Calculated properties

Q: What does SevenNet-0 (machine-learned potential) give for AgCu5Sn2 in Pmm2?
A: The GH is 17.67 GPa, the VRH Young's modulus is 50.18 GPa and the Voigt-Reuss-Hill Poisson ratio ν_VRH is 0.420.

Q: What does PBEsol give for a freestanding sheet of SnZrTe4?
A: The WF is 5.20 eV.

Task: estimate the LDA result for indium(II) telluride in R3m (remark: doubtful: the gap is so narrow that the bands may be crossed or inverted).
Answer: theoretical direct band gap 0.094 eV
In experiments on InTe (tetragonal TlSe-type, I4/mcm), the band gap is 0.4 eV (77 K, scanning tunnelling spectroscopy).

Task: estimate the PBEsol result for the (11-20) surface plane of ordered In0.4Al0.6Sb in R3m (8.9 Å film).
Answer: ionization potential (IP) 4.79 eV

Task: estimate the PBE result for the (1 0 0) surface plane of platinum dibismuthide in I4/mmm (8.5 Å film).
Answer: near-Fermi-level density of states (DOS, window half-width ≈ 0.2 eV) 0.557 states/eV per atom

Q: What does r²SCAN+D3(BJ) give for Mo2W2Te3SSe4 in Pm?
A: The theoretical band gap Eg is 0.81 eV.

Task: estimate the PBE result for Pb substituting for Bi in a sheet of BiOBr (1 in 8) (remark: doubtful).
Answer: conduction band minimum below the vacuum level 6.96 eV

Q: What does PBE give for the (10-10) surface plane of SnTiCu in P63mc (3.8 Å film)?
A: The surface energy γ is 1.36 J/m2.